DFT results

r2SCAN+rVV10 run on CaSc2O4 (space group #62) finished: V/N = 12 Å³ per atom; vs observed: volume = 12.20 Å³/atom (diffraction)
learned potential, on a structure that it relaxed and DFT didn't run on TiMoC2 (space group R-3m), (10-14) surface, slab: large finished: MLIP adsorption energy of N (MLIP-relaxed structure, no DFT relaxation) = 0.01 eV